Simulation summary

With GGA-PBEsol, we obtain for RhPdO<sub>2</sub> delafossite an electron-phonon resistivity at 300 K of 10 micro-ohm cm. Experiment gives RhPdO2 (R-3m) a resistivity of 10 μΩ cm (in the basal plane, 300 K, ion-beam-patterned bar).